Simulation summary

## MgDyAlPb2 intermetallic (P3m1, #156)
PBEsol+SOC results
magnetic moment per atom: 0.90 μB/atom

## calcium iron silicide (CaFe2Si2) (I4/mmm, #139), uniaxial strain ε = +2% along [100]
PBEsol+SOC results
magnetic moment per atom: 0.56 μB/atom

## Mg2TiCd intermetallic (P4/mmm, #123)
DFT (PBEsol) results
remark: not the ground state
magnetic moment per atom: 0.17 μB/atom

## VFe3 intermetallic (Pm-3m, #221), uniaxial strain ε = +0.5% along [111]
DFT-LDA results
remark: doubtful
magnetic moment per atom: 0.83 μB/atom

## manganese zirconium fluoride (MnZrF6) (Fm-3m, #225), using the MnTiF6 cell parameters
DD-r2SCANH results
magnetic moment per atom: 0.62 μB/atom

## thortveitite-type Co2As2O7, external pressure of 15 GPa
mBJ results
magnetic moment per atom: 0.55 μB/atom

## TiSiCSn (R3m, #160)
AM05 results
magnetic moment per atom: 0.11 μB/atom

## vanadium thallium fluoride (VTl2F4) (I4/mmm, #139), +2.4% (001) biaxial strain
HSE06 hybrid DFT results
magnetic moment per atom: 0.43 μB/atom

## MoFeCoPb (F-43m), on the lattice of CrFeCoPb
PBEsol+SOC results
magnetic moment per atom: 0.73 μB/atom

## vanadium sulfide (VS2) (R-3m, #166), using the TaS2 cell parameters
rVV10 results
magnetic moment per atom: 0.33 μB/atom

## alpha-O
Hartree-Fock results
magnetic moment per atom: 1.00 μB/atom

## ordered VSe1.25S0.75 (Cm, #8)
rev-vdW-DF2 results
magnetic moment per atom: 0.26 μB/atom

## Mn3Be3Se4Te2 (P3m1, #156)
DFT-LDA results
remark: not the ground state
magnetic moment per atom: 1.14 μB/atom

## calcium vanadium manganese phosphide (CaVMnP2) (I-4m2, #119)
DFT (PBEsol) results
magnetic moment per atom: 0.37 μB/atom

## molybdenum manganese iridium germanide (MoMnIrGe) (Imm2, #44)
r2SCAN meta-GGA results
remark: doubtful
magnetic moment per atom: 0.52 μB/atom

## FeCa2O2F2 (I4/mmm, #139)
r2SCAN meta-GGA results
magnetic moment per atom: 0.52 μB/atom

## Cu3Co intermetallic (R-3m, #166)
HSE12s results
magnetic moment per atom: 0.52 μB/atom

## Mn2CoGa intermetallic (F-43m, #216), +2.4% (001) biaxial strain
DFT-LDA results
remark: doubtful
magnetic moment per atom: 0.51 μB/atom
experiment: Mn2CoGa (F-43m): net moment = 0.512 μB/atom (at 2 K, by magnetometry, on a single crystal)

## L10 PtCo, uniaxial strain ε = -1% along [001]
DFT (PBEsol) results
magnetic moment per atom: 1.11 μB/atom
experiment: unstrained PtCo (P4/mmm): net moment = 1.2 μB/atom

## gadolinium scandium oxide (GdScO2) (R-3m, #166), external pressure of 12 GPa
SCAN+rVV10 results
magnetic moment per atom: 1.75 μB/atom

## Lu2Mn3NiGa4 intermetallic (C222, #21)
HSE06 hybrid DFT results
remark: not the ground state
magnetic moment per atom: 1.21 μB/atom

## ordered CuSn0.5Si0.5O3 (Pmm2, #25), strained +1.5% in shear between [100] and [010]
DFT (PBEsol) results
remark: not the ground state; doubtful: it relaxed to a cell whose proportions differ from the given one's by over 8%
magnetic moment per atom: 0.19 μB/atom

## manganese iron oxide (MnFeO2) (P4/mmm, #123)
rVV10 results
magnetic moment per atom: 1.70 μB/atom

## Ba2LaRuO6 (P-1), at 4 GPa
r2SCAN+D3(BJ)-ATM results
remark: not the ground state
magnetic moment per atom: 0.30 μB/atom